First-principles data

According to Boltzmann equation in r2SCAN, with Nb's mass set to 183.8, double perovskite Ba2ScNbO6 (temperature: 300, mass of: Nb, mass: 183.8) has a directionally averaged κL at 300 K from the r2SCAN phonon BTE with one element's mass altered of 6.80 W/m·K, a phonon thermal conductivity κph in the highest-κ direction at 300 K, from the Boltzmann equation with r2SCAN and a modified mass for one element of 6.80 W/m·K, a minimum over directions of the lattice thermal conductivity κl at 300 K from r2SCAN Boltzmann transport with mass substitution on one element of 6.80 W/m·K, a κL,max/κL,min at 300 K (r²SCAN, BTE, mass of one element modified) of 1.00, an isotopically pure average lattice thermal conductivity at 300 K (r2SCAN, BTE, one element's mass changed) of 6.83 W/m·K and a r²SCAN BTE mode-averaged phonon linewidth normalized by frequency at 300 K with mass substitution on one element of 1.99 %.
At the r²SCAN level, CdAs2O6 (P-31m, No. 162) shows an electron density-of-states effective mass of 0.29 m_e, a valence-band DOS effective mass of 8.54 m_e, a smallest vertical gap to the next band up among states near the conduction band edge of 2.92 eV, a m*e along the lightest axis of 0.28 m_e, a largest principal value of the conduction-band effective mass tensor of 0.33 m_e and an absolute CBM offset between spin channels of 0.00 eV.
At the Boltzmann equation in r2SCAN+rVV10 level, Cu2ZnSnTe3Se (Cm, No. 8) shows a coherence fraction κC/(κP + κC) at 300 K from r2SCAN BTE calculations of 1.21 % and a mean relative phonon linewidth at 300 K (dispersion-corrected r2SCAN) of 1.5 %.
According to HSE, CuAu-type CuGaSe2 has a computed electronic band gap of 0.95 eV. In the lab, CuGaSe2 (I-42d) shows a band gap of 1.7 eV (experimental value quoted from Samanta).
According to r2SCAN+U, K2Cr4O13 (Pc, No. 7) has a formation energy of -1.75 eV per atom.
At the r2SCAN with independent particles and HSE06's gap level, ordered CdTe0.2S0.8 (I-4, No. 82) shows a spread of the absorption onset energy E_onset between polarisations of 0.06 eV, an electronic contribution to the relative permittivity at the independent-particle level of 5.71, a theoretical maximum solar cell efficiency for a film 500 nm thick of 21.9 % and an α(589 nm) of 2.54 per μm.
At the r2SCAN+rVV10 level, the (010) surface of AgMg2GaS4 (Pmn21) shows an E_surf of 0.64 J m⁻².
At the r²SCAN level, YPtSi (Pnma, No. 62) shows a total magnetic moment per atom of 0.00 μB/atom.
According to r²SCAN, Ti4Zn2O (C2/m, No. 12) has a photon-energy span of the hyperbolic band of 0.00 eV, a CIELAB chroma of 3, a L* of 76.5, an a* of 1, a CIELAB b* of 3 and a minimum plasma frequency over polarization directions of 2.04 eV.
At the r2SCAN+rVV10 level, Ca3MgSe4 (P4/mmm) shows a formation energy of -2.09 eV per atom.
According to r2SCAN, from the optical spectrum, La3ZnSi3 (Imm2, No. 44) has a free-carrier plasma frequency ωp of 1.81 eV.
At the strained cells' stresses (r2SCAN+rVV10) level, sulvanite-type Cu3VTe4 (temperature: 600, carriers: electrons, doping: 19) shows a longitudinal modulus used as AMSET input of 65 GPa.